Calculated properties

Formula & Symmetry & System & Theory & Formation energy [eV per atom] & experiment \\
\hline
Au2ZnAl2 & P-3m1 & - & r2SCAN & -0.36 & - \\
ZrTaPt6 & P63/mmc & - & r2SCAN & -0.91 & - \\
hydrogen chloride & Cmc2_1 & - & rev-vdW-DF2 & -0.57 & - \\
LaAg10Al2 & C2/m & no spin & r2SCAN & -0.16 & - \\
zinc blende cadmium sulfide & - & - & HSE06 & -0.77 & formation enthalpy -148 kJ/mol, or -0.765 eV per atom (give or take 0.022, at 298 K, by oxide melt solution calorimetry) \\
Sr2Pb2CuFeO6 & Pnc2 & - & r²SCAN+U & -1.94 & - \\
MnMo2S4 & C2/m & - & r2SCAN & -0.91 & - \\
HfTa3N6 & P2_1/m & - & r2SCAN & -1.38 & - \\
Cd3BeTe4 & P-43m & - & r2SCAN & -0.51 & - \\
Ce3SbSe2 & P-3m1 & - & r2SCAN & -1.90 & - \\
MnCo2Al4 & I4/mmm & - & r2SCAN & -0.41 & - \\
Y3SnC & Pm-3m & - & r2SCAN & -0.78 & - \\
LiAg2Cd & Pmmn & - & r2SCAN & -0.17 & - \\
Hf6C & P-3m1 & - & r2SCAN & -0.31 & - \\
Ir2AgGa & P4/mmm & - & r2SCAN & 0.05 & - \\
Lu3Pt2Ga9 & Immm & - & r2SCAN & -0.69 & - \\